MACE-MPA-0 (machine-learned potential) run on Zr₂Hf₂CN₃ [#156], (0001) in-plane biaxial strain of -1.5% finished: cell volume per atom = 12.0 A^3/atom
LDA run on BaSnO3 [R-3] finished: cell volume per atom = 15.6 A^3/atom [lab value: BaSnO3 (Pm-3m): volume = 13.87 Å³/atom (diffraction)]
PET-OMat-S (machine-learned potential) run on Cd₄Ir₅Hf [#123] finished: cell volume per atom = 17.2 A^3/atom
PBEsol run on Sr5Bi2OTe [P4/mmm], at 1.5 GPa finished: cell volume per atom = 31.3 A^3/atom
PET-OMat-S (machine-learned potential) run on Ga₃Ir₃NbTa₂ [#38], Amm2 ordering, 67% unlike pairs finished: cell volume per atom = 15.8 A^3/atom
PBEsol run on ZnCd₃Mg₂S₆ [#10], -2% [001] uniaxial strain finished: cell volume per atom = 18.4 A^3/atom
PBEsol run on Mg2Au2Ga [Immm] finished: cell volume per atom = 18.6 A^3/atom
PBEsol run on Fe4Pd3Ni [I4/mmm] finished: cell volume per atom = 12.6 A^3/atom